First-principles data

PBE gives Cl4 Fe3 Ni3 P4 (Imm2, no. 44) (remark: not the ground state) a N(E) within ~0.4 eV of EF of 0.745 states/eV per atom, a spin polarisation in the vicinity of the Fermi level of -9.87 % and a maximum spin magnetic moment on a single atom of 2.284 μB.

r2SCAN gives a 2D sheet of Hf1 S1 Se1 (+1% biaxial strain in its plane) (remark: doubtful) an E_vac − E_CBM of 4.9 eV.

PBEsol predicts that Ge1 Si10 Sn1 (Cm, no. 8) has a V/N of 21 Å^3/atom.

PBE+SOC gives Li2AsPS6 (Cm) (+3% biaxial strain in the (100) plane) a me* of 2.20 m0.

PBEsol gives PdAu3 (I4/mmm) a V/N of 16 Å^3/atom.

LDA gives In1 O3 Sc1 (P3m1, no. 156) a me* of 0.35 m0.

PBEsol gives CeLaZn4 (Imm2) a total magnetic moment per atom of 0.1 μ_B/atom.

PBEsol+D3(BJ) predicts that Bi1 Na2 O4 Sb1 (C2, no. 5) (C2 order with 67% unlike pairs) (remark: doubtful: it relaxed to a cell whose proportions differ from the given one's by over 8%) has an E_rel (reference: C2 ordering, 100% unlike pairs) of 6.738 meV/atom.

MACE-MPA-0+D3(BJ) (machine-learned potential) gives B1 H8 Na1 O7 (P1̄, no. 2) (+2% biaxial strain in the (001) plane, other dimensions held) an energy relative to the unstrained structure of 1.420 meV/atom and an average in-plane stress (tensile positive) of 1.243 GPa.

HSEsol gives ordered Sc₀.₅Al₀.₅N (C2/m, no. 12) a calculated min. direct gap of 2.293 eV.

r2SCAN predicts that ordered Ti₂In₀.₅Al₀.₅C (P6̄m2, no. 187) has a N(E) within ~0.2 eV of EF of 0.293 states/eV per atom.

MACE-MPA-0 (machine-learned potential) predicts that PdNiGeSi (Pmc21) has a G_VRH of 57.81 GPa, a Hill-averaged Young's modulus of 151.2 GPa, a Hill-averaged Poisson ratio of 0.308, a polycrystalline longitudinal sound velocity of 5.173 km s⁻¹, a transverse elastic wave velocity in the polycrystal of 2.725 km s⁻¹ and a θD from the mean sound velocity of 374.8 K.

PET-OMat-S (machine-learned potential) gives Co4NiSi10 (R-3m) an E_form of -0.4 eV per atom.

PBE gives Bi1 Cl1 Hg2 (R3m, no. 160) a cell length a of 4.970 Å, a c-axis lattice parameter of 21.46 Å, a ρ of 7.004 g/cm³ and a mean nearest-neighbour distance of 2.889 Å.

PBE+U predicts that Co1 Cs1 F6 Ni1 (Imma, no. 74) has a cell length a of 7.353 Å, a cell parameter along the b axis of 7.396 Å and a c-axis lattice parameter of 10.36 Å.

PET-MAD-S 1.6 (machine-learned potential) predicts that N5 Nb2 Ti3 (R3̄m, no. 166) (-1.2% biaxial strain in the (10-10) plane) has a V/N of 10 Å^3/atom.

PBEsol predicts that S6 Sn2 Zr1 (C2/m, no. 12) (-0.75% biaxial strain in the (001) plane) has a me* of 0.70 m0.

PBE gives KNbSe3 (R3m) (at 4.5 GPa) a V/N of 26 Å^3/atom.

LDA gives yttrium sesquicarbide (Y₂C₃) (I4̄3d, no. 220) (-1.5% uniaxial strain along [111]) a N(E) within ~0.4 eV of EF of 0.338 states/eV per atom.

PBE gives TiSiO4 (Pmn21) a mh* (harmonic average over directions) of 1.752 m0.

PBEsol predicts that Eu1 In2 Si2 (P4mm, no. 99) (-1.2% uniaxial strain along [001]) has a total magnetic moment per atom of 1.4 μ_B/atom.

PBE predicts that Ge1 O6 Si2 (C222, no. 21) (remark: doubtful) has a mh* (harmonic average over directions) of 2.829 m0.

r2SCAN+rVV10 predicts that Ag1 Co1 Cu2 (Pmm2, no. 25) has a N(E) within ~0.2 eV of EF of 0.864 states/eV per atom, a mean Fermi speed of 2.937 10⁵ m/s, a spin polarisation in the vicinity of the Fermi level of -65.38 % and a maximum spin magnetic moment on a single atom of 1.809 μB.

SevenNet-l3i5 (machine-learned potential) gives ordered AlAs₀.₄Sb₀.₆ (I4̄m2, no. 119) a V/N of 28 Å^3/atom.

PET-OMat-S (machine-learned potential) gives Al3 Co1 N1 (R3m, no. 160) an elastic stiffness coefficient c11 of 135.7 GPa, an elastic stiffness coefficient c12 of 138.3 GPa, an elastic stiffness coefficient c13 of 80.34 GPa, an elastic stiffness coefficient c33 of 246.8 GPa and an elastic stiffness coefficient c44 of 22.67 GPa.

HSE06 gives Li3SnC2 (Imm2) (at 8 GPa) a calculated electronic band gap of 0.0 eV.

SevenNet-0 (machine-learned potential) predicts that beta-zirconium molybdate (-2% uniaxial strain along [100]) has a V/N of 14 Å^3/atom. In the lab, unstrained ZrMo2O8 (C2/c) shows a volume of 13.00 Å³/atom (diffraction).

rev-vdW-DF2 predicts that ordered SnSe₀.₇₅Te₀.₂₅ (P4mm, no. 99) (on the lattice of Pb4Se3Te) (remark: doubtful: the gap is so narrow that the bands may be inverted) has a mh* (harmonic average over directions) of 0.147 m0.

PBEsol gives MnZn3 (Pm-3m) (remark: not the ground state) a N(E) within ~0.2 eV of EF of 0.553 states/eV per atom, a mean Fermi speed of 4.769 10⁵ m/s, a spin polarisation in the vicinity of the Fermi level of -15.91 %, a maximum spin magnetic moment on a single atom of 2.629 μB, a Hill-averaged Poisson ratio of 0.257 and a polycrystalline longitudinal sound velocity of 4.782 km s⁻¹. When MnZn3 (α) is measured, the ordered moment is 2.5 μB (for Mn, neutron diffraction).

PW91 predicts that Al1 In1 O3 (R3c, no. 161) (+2% biaxial strain in the (0001) plane) has a mh* (harmonic average over directions) of 2.059 m0.

PET-OMat-S (machine-learned potential) gives Ge1 N2 O1 Si1 (P2₁, no. 4) (+1.2% biaxial strain in the (001) plane) a V/N of 13 Å^3/atom.

r2SCAN gives Cr1 Hf1 N2 (P4/mmm, no. 123) a total magnetic moment per atom of 0.8 μ_B/atom.